r2SCAN meta-GGA run on Cu3 W1 (Fm-3m, No. 225) finished: electronic density of states near the Fermi level (within about 0.2 eV) = 0.571 states/eV per atom, mean Fermi speed = 3.594 10⁵ m/s
HSE06 hybrid DFT run on Hf1 Ir1 Mn1 Sn1 (F-43m, No. 216) finished: E_form = -0.30 eV/atom
DFT (PBEsol) run on Mg2 O1 Sc6 (Fm-3m, No. 225), -2.4% (001) biaxial strain finished: electronic density of states near the Fermi level (within about 0.2 eV) = 1.120 states/eV per atom, E_strained − E_unstrained = 9.138 meV per atom, average in-plane normal stress (+ tensile, − compressive) = -2.933 GPa
HSE06+D3(BJ) run on C5H5Cl3Ti (P2_1/m, No. 11) finished: theoretical energy band gap = 3.82 eV
HSE06 hybrid DFT run on Ru1 Ti3 Zn2 (P4/mmm, No. 123), uniaxially strained by +2% along [001] finished: theoretical energy band gap = 0.00 eV
HISS run on Pt1 Ti1 (R-3m, No. 166) finished: theoretical energy band gap = 0.00 eV
DFT-LDA run on Ga2 Pb1 Pt2 (P6_3/mmc, No. 194) finished: electronic density of states near the Fermi level (within about 0.2 eV) = 0.357 states/eV per atom
rev-vdW-DF2 run on copper metasilicate (CuSiO3) (Pmma, No. 51), -0.8% (001) biaxial strain (remark: not the ground state) finished: theoretical energy band gap = 0.28 eV; vs lab value: unstrained CuSiO3 (dehydrated dioptase, R-3): band gap 3.52 eV (powder, 300 K, UV-VIS reflectance)
r2SCAN meta-GGA run on Ba2 O8 Sr1 Ta2 (R-3m, No. 166) finished: cell volume per atom = 17.1 Å³ per atom
HISS run on In2 Ni3 Sn3 (R-3m, No. 166) finished: lowest optical phonon frequency at Γ (imaginary shown as negative) = -96.35 cm⁻¹
r2SCAN+D3(BJ) run on Nb1 Pt1 S2 Se2 (Pm, No. 6), external pressure of 4 GPa finished: cell volume per atom = 18.8 Å³ per atom
HSE06 hybrid DFT run on CaPbSeS (P4mm) finished: E_form = -1.41 eV/atom
HISS run on Se3 Ta2 (P2_1/m, No. 11) finished: theoretical energy band gap = 0.00 eV
SevenNet-l3i5 (machine-learned potential) run on Cs2 O8 S2 Sr1 (R-3m, No. 166) finished: E_form = -2.02 eV/atom
WC run on Pt2GeSi (Pmc21) finished: electronic density of states near the Fermi level (within about 0.2 eV) = 0.245 states/eV per atom
DFT-LDA run on 3R-molybdenum disulphide finished: theoretical smallest valence-to-conduction band gap at the same k-point = 1.784 eV
r2SCAN meta-GGA run on Cd3 Se4 Te1 Zn2 (R3m, No. 160) finished: Debye temperature Θ_D from the average sound velocity = 201.9 K
r2SCAN meta-GGA run on Pd3 Y2 Zn1 (P4/mmm, No. 123) finished: cell volume per atom = 19.0 Å³ per atom
r2SCAN meta-GGA run on As3 Cu1 Ge2 (Cc, No. 9), external pressure of 1 GPa finished: cell volume per atom = 21.7 Å³ per atom
SevenNet-0 (machine-learned potential) run on Pd8 Ta1 (I4/mmm, No. 139) (remark: without LO-TO splitting) finished: highest Γ-point phonon frequency = 193 cm⁻¹
GLLB-SC run on C8H18N2O4 (C2/m, No. 12), external pressure of 2 GPa (remark: doubtful) finished: conduction-band effective mass = 2.35 m_0
HSE06 hybrid DFT run on Al2 Cu4 Ga1 In1 S8 (Amm2, No. 38), uniaxially strained by +1% along [100] finished: theoretical energy band gap = 1.93 eV
r2SCAN meta-GGA run on ordered Si0.5Ge0.25Sn0.25 (Pmm2, No. 25) (remark: without LO-TO splitting) finished: highest Γ-point phonon frequency = 451 cm⁻¹
v2-sregTM run on B4 Co1 Ni7 (Amm2, No. 38) finished: theoretical energy band gap = 0.00 eV